According to r2SCAN, from the Fermi surface, Rh2Si in Fm-3m has a mean intraband plasma frequency of 7.90 eV.
At the r2SCAN+rVV10 level, PbCaSe2 in P4/mmm shows a density of 6.10 g/cc, a ΔE vs. competing phases of 16 meV per atom and a crystal binding energy relative to isolated atoms of 4.17 eV/atom.
At the r2SCAN meta-GGA level, LiNbTcN3 in P63mc shows a density of 6.72 g/cc, a ΔE vs. competing phases of 217 meV per atom, a crystal binding energy relative to isolated atoms of 5.42 eV/atom and a density of states at the Fermi energy of 0.40 per eV per atom.
At the r2SCAN+D4 level, Mo2CF2 in P-3m1 shows a bulk modulus B_0 of 97 GPa.
At the Boltzmann equation in r2SCAN level, vaterite-type DyBO3 in C2/c (temperature: 300) shows a BTE-calculated mean phonon thermal conductivity κ_ph at room temperature using the r²SCAN functional of 6.64 W/(m·K), a lattice thermal conductivity along the least conductive direction at room temperature (r2SCAN) of 6.10 W/(m·K), a r2SCAN Boltzmann-transport lattice thermal conductivity anisotropy (highest/lowest direction) at room temperature of 1.27, an average frequency-normalised phonon linewidth at room temperature (Boltzmann transport, r2SCAN) of 1.90 % and a relative coherence contribution to the lattice thermal conductivity at room temperature (BTE, r2SCAN) of 6.00 %.
At the HSE06 hybrid DFT level, Na2Cr3Hf4Si3O24 in P1 shows a computed minimum vertical gap between the valence and conduction bands of 2.36 eV.
At the r2SCAN+rVV10 level, ReVN4H4 in Pmma shows a density of 6.47 g/cc, a ΔE vs. competing phases of -53 meV per atom and a crystal binding energy relative to isolated atoms of 4.71 eV/atom.
According to r2SCAN meta-GGA, the (001) facet of Ti2HfO in Cmmm has a work function φ of 3.65 eV.
According to HSE06 hybrid DFT, CdAsP in I212121 has a formation energy from the elements of -0.13 eV/atom.
According to HSE06 hybrid DFT, SiC in P42/mnm has a computed VBM–CBM gap of 2.96 eV. Experimentally, SiC (P63mc) has a band gap of 3.33 eV (optical).
According to r2SCAN meta-GGA, TlNa3F6 in Pna21 has a density of 4.76 g/cc, a ΔE vs. competing phases of 14 meV per atom and a crystal binding energy relative to isolated atoms of 3.65 eV/atom.
At the r2SCAN with the gap of HSE06, with independent particles level, NbTiDyCaO4N2 in P21 shows an Im(ñ) of the film at 193 nm of 1.21 and a film n at 193 nm of 2.20.